HSEsol predicts that Li3NiCoMnO6 (#5) (remark: in its own antiferromagnetic order) has a magnetic moment per atom of 0.00 Bohr magnetons per atom.
r2SCAN predicts that L10 FePt (P4/mmm) has a magnetic moment per atom of 1.79 Bohr magnetons per atom. In experiments on it, the net moment is 1.7 μB/atom.
HSEsol predicts that Ba2Cu3O4Cl2 (#139) has a magnetic moment per atom of 0.09 Bohr magnetons per atom.
vdW-DF-cx gives CrAs (Pnma) (remark: in its own antiferromagnetic order) a magnetic moment per atom of 0.00 Bohr magnetons per atom. When CrAs (zincblende, F-43m) is measured, the saturation moment per atom is 1.5 μB (film, 300 K, epitaxial on GaAs(001), field in plane, SQUID magnetometry).